DFT results

Crystal & Space group & Case & Functional & Remark & Result & experiment \\
\hline
Sr3Sc2O7 & I4/mmm & - & GGA-PBEsol & without LO-TO splitting & top optical phonon 585 cm-1 & - \\
Ti$_{4}$MoCu$_{3}$ & P4/mmm, #123 & constrained to the Ti$_{4}$MoRu$_{3}$ lattice & HSE12s & - & net moment 0.38 μB/atom & - \\
Ni$_{3}$PtN & Pm-3m, #221 & - & optB88-vdW & - & energy of formation -0.05 eV/atom & - \\
Pt6Ge2S & P-62m & - & GGA-PBEsol & without LO-TO splitting & top optical phonon 255 cm-1 & - \\
ZrTiC & P-62m, #189 & - & RPA@r²SCAN & - & energy of formation -0.38 eV/atom & - \\
MnAl$_{2}$Te$_{4}$ & I-42m, #121 & - & r²SCAN & - & volume 31.9 Å³/atom & - \\
Zr$_{3}$S$_{4}$Te$_{2}$ & P3m1, #156 & (0001) plane strained biaxially by -3%, remaining dimensions unchanged & r²SCAN+D3(BJ) & - & lowest optical phonon at the zone centre (negative if imaginary) 23.61 cm⁻¹ & - \\
LaFClI & R3m & -0.75% biaxial strain in the (0001) plane & rVV10 & - & energy relative to the unstrained cell 1.208 meV/atom; mean in-plane stress, positive in tension -0.942 GPa & - \\
ordered Ta$_{0.5}$Nb$_{0.5}$Mo$_{3}$ & P4/mmm, #123 & - & r²SCAN & - & volume 16.1 Å³/atom & - \\
C$_{3}$Si$_{5}$ & R3m, #160 & - & optB88-vdW & doubtful: it includes the strain energy of another functional's geometry & energy of formation 0.05 eV/atom & - \\
KLuS$_{2}$ & R-3m, #166 & constrained to the KInS$_{2}$ lattice & GGA-PBEsol & without LO-TO splitting & top optical phonon 287 cm-1 & unstrained KLuS2 (R-3m): highest zone-centre phonon 287 cm⁻¹ (single crystal, 300 K, Raman) \\
Mg$_{2}$Bi$_{2}$S$_{4}$BrCl & Cm, #8 & - & r²SCAN & - & mean distance from the Bi site to its first shell of neighbours 2.747 Å & - \\